{"compound": "beta-Si3N4", "space_group": "No. 176", "system": "V_Si^{0}, cell size N_atoms = 28", "method": "DFT (LDA)", "average outward breathing displacement of the defect's nearest neighbours [Å]": 0.124, "maximum host-atom displacement Δr_max [Å]": 0.177}
{"compound": "monoclinic RuAs4(010) slab", "space_group": "No. 14", "system": "5.1 Å slab", "method": "r2SCAN+rVV10", "remark": "doubtful: it includes the strain energy of another functional's geometry", "γ_surf [J/m^2]": 1.03}
{"compound": "InAlPAs", "space_group": "P3m1", "method": "DFT-PBEsol", "polycrystalline shear modulus in the Voigt-Reuss-Hill approximation [GPa]": 33.64, "Young's modulus E in the Hill approximation [GPa]": 86.77, "elastic modulus C11 [GPa]": 116.3, "elastic modulus C12 [GPa]": 48.61, "elastic modulus C13 [GPa]": 37.20, "elastic modulus C33 [GPa]": 140.5}
{"compound": "3C-SiC(110) slab", "system": "hydrogen-terminated film, 7.8 Å thick", "method": "DFT-PBEsol", "ionization energy [eV]": 5.09}
{"compound": "2H-WS2", "system": "2D sheet, 5L", "method": "rev-vdW-DF2", "cleavage energy Ecl [J/m^2]": 0.39}
{"compound": "Zr2CAl MAX phase", "space_group": "P63/mmc", "system": "(10-10) surface, 11.4 Å film", "method": "PET-OMAD-S (machine-learned potential)", "γ_surf [J/m^2]": 2.18}
{"compound": "trigonal VTaC(11-20) slab", "space_group": "No. 156", "system": "4.5 Å slab", "method": "PW91", "calculated electronic band gap [eV]": 0.00}
{"compound": "hexagonal Be3BaO4", "space_group": "No. 190", "system": "V_Be^{0} (4-fold site), 64-atom cell, μi = μi(pure element)", "method": "PBE+D3(BJ)", "remark": "doubtful: it includes the strain energy of another functional's geometry", "E_form [eV]": 7.97}
{"compound": "Zn5S3SeTe", "space_group": "Imm2", "system": "(100) surface, 8.0 Å film", "method": "DFT-PBE", "γ_surf [J/m^2]": 0.30}
{"compound": "3R-MoSSe", "space_group": "No. 160", "method": "WC", "hole eff. mass (directional harmonic avg.) [m_e]": 0.768}
{"compound": "monoclinic PtPd3Ge2Si2", "space_group": "No. 8", "method": "DFT (LDA)", "mass per unit volume [g cm⁻³]": 9.938, "average nearest-neighbor distance [Å]": 2.431, "unit-cell parameter a [Å]": 12.11, "cell parameter along the b axis [Å]": 7.060, "c lattice constant [Å]": 5.598, "interaxial angle β in the conventional cell [°]": 90.23}
{"compound": "monoclinic Ga2BP3", "space_group": "No. 6", "method": "DFT-PBE", "average distance from Ga to its 4 nearest neighbors [Å]": 2.339}
{"compound": "monoclinic Bi4I3Br", "space_group": "No. 8", "system": "Si_Bi (site 3 of 4), substitution level 1/12", "method": "B3LYP", "remark": "doubtful", "calculated width of the largest electronic gap close to EF [eV]": 1.167}
{"compound": "hexagonal InTe", "space_group": "No. 194", "system": "2D sheet, number of layers: 1", "method": "HSE06@PBE", "ionization energy [eV]": 5.76}
{"compound": "tetragonal Pt5SbSi", "space_group": "No. 123", "system": "Ir_Pt (11-fold site), 20% Ir-doped", "method": "r2SCAN+rVV10", "density of states within about 0.4 eV of the Fermi energy [states/eV per atom]": 0.256}
{"compound": "NiGe", "system": "film, in (100) orientation,, ≈8-Å-thick layer", "method": "DFT-PBE", "work function [eV]": 4.59}
{"compound": "tetragonal Cu2Ni2Co(110) slab", "space_group": "No. 139", "system": "6.9 Å slab", "method": "DFT-PBEsol", "density of states within about 0.2 eV of the Fermi energy [states/eV per atom]": 1.380, "spin polarization near the Fermi level [%]": -72.66, "maximum local spin moment [μB]": 1.807}
{"compound": "demicheleite-(Cl) (BiSCl)", "space_group": "Pnma", "method": "PBE+D3(BJ)", "unit-cell parameter a [Å]": 7.784, "cell parameter along the b axis [Å]": 3.995, "c lattice constant [Å]": 9.773, "experiment": "a = 7.751, b = 3.995, c = 9.992 Å (diffraction, on the paper's own axes)"}
{"compound": "CaCN2", "space_group": "R-3m", "system": "(11-20) surface, 5.6 Å film", "method": "DFT (LDA)", "ionization energy [eV]": 4.20}
{"compound": "hexagonal MoWSe2Te2", "space_group": "No. 187", "system": "Se_Te^{0}, cell size N_atoms = 24", "method": "rev-vdW-DF2", "calculated E_gap (HOMO-LUMO) [eV]": 0.483}
{"compound": "La", "system": "film, in (0001) orientation,, about 9 Å thick, with calcium in place of the outermost lanthanum", "method": "DFT-PBE", "average nearest-neighbor distance [Å]": 3.770, "geometric thickness (center to center of the outermost atoms) [Å]": 6.142, "shortest interatomic distance between a substituted site and the remainder of the film [Å]": 3.770}
{"compound": "trigonal Mn2Na14O9", "space_group": "No. 147", "system": "V_Na^{0} (site 1 of 3), cell size N_atoms = 25", "method": "SCAN", "total spin moment per cell [μB]": 9, "maximum local spin moment [μB]": 4.360}
{"compound": "trigonal SnSi3C2Ge2", "space_group": "No. 156", "system": "V_Ge^{0} (site 1 of 2), 32-atom cell, μi = μi(pure element)", "method": "DFT-PBEsol", "remark": "doubtful", "E_form [eV]": 1.13}
{"compound": "rhombohedral AlGa4As5(11-20) slab", "space_group": "No. 160", "system": "6.1 Å slab", "method": "optB88-vdW", "electron affinity [eV]": 4.69}